Computed values

crystal & space group & experiment & method & volume [Å³ per atom] \\
\hline
tetragonal RhCoAl$_{2}$ & P4/mmm & - & PBE & 12.6 \\
cubic Ag$_{4}$I$_{3}$Br & Pm$\bar{3}$m & - & PBEsol & 25.9 \\
monoclinic Bi$_{2}$Sb$_{4}$Se$_{2}$Te$_{7}$ & C2/m & - & PET-OMat-S+D3(BJ) (machine-learned potential) & 31.3 \\
wurtzite boron phosphide & - & BP (F-43m): volume = 11.68 Å³/atom (diffraction) & MACE-MPA-0 (machine-learned potential) & 11.8 \\
WSi2 & Fmmm & WSi2 (I4/mmm): volume = 13.48 Å³/atom (diffraction) & PET-OMat-S (machine-learned potential) & 13.7 \\
orthorhombic NbW$_{3}$ & Cmmm & - & PBEsol & 16.1 \\
monoclinic HfSnO$_{4}$ & P2$_{1}$/m & - & PBEsol & 11.7 \\
monoclinic ZrSi$_{2}$N$_{4}$ & P2$_{1}$/m & - & PBEsol & 12.4 \\
KLaTi2O6 & I-42m & - & PBE & 12.2 \\
Ca3Zn6As3Bi2P & P31m & - & PET-OMat-S (machine-learned potential) & 23.3 \\
ThCr2Si2-type BaRu$_{2}$As$_{2}$ & I4/mmm & - & PBE & 21.7 \\
orthorhombic CoNiCuPd & Pmm2 & - & SevenNet-l3i5 (machine-learned potential) & 12.2 \\
orthorhombic Ni$_{2}$GeSi & Pmm2 & - & PBEsol & 12.1 \\
tetragonal silver indium telluride & P$\bar{4}$m2 & AgInTe2 (I-42d): volume = 33.02 Å³/atom (diffraction) & PBE & 35.4 \\
tetragonal AgRh & P4/mmm & - & optB86b-vdW & 15.4 \\
SnSi2 & I-4m2 & - & r2SCAN & 24.6 \\
Ti$_{2}$AlN MAX phase & - & - & PBEsol & 12.9 \\
orthorhombic InAlBi$_{2}$ & Amm2 & - & MACE-MPA-0 (machine-learned potential) & 29.1 \\
In2AsP & P-4m2 & - & PBE+D3(BJ) & 26.8 \\
monoclinic Mg$_{2}$GeSiN$_{4}$ & Pc & - & PET-OMAD-S (machine-learned potential) & 11.2 \\
B1 barium selenide & - & volume = 35.94 Å³/atom (diffraction) & SevenNet-0 (machine-learned potential) & 36.8 \\
hexagonal diamond Si & P63/mmc & Si (Fd-3m): volume = 20.02 Å³/atom (diffraction) & PBE & 20.4 \\
Ga2SeS & P-3m1 & - & PBE+D3(BJ) & 23.2 \\
matlockite PbFCl & - & volume = 20.40 Å³/atom (diffraction) & RPBE & 22.3 \\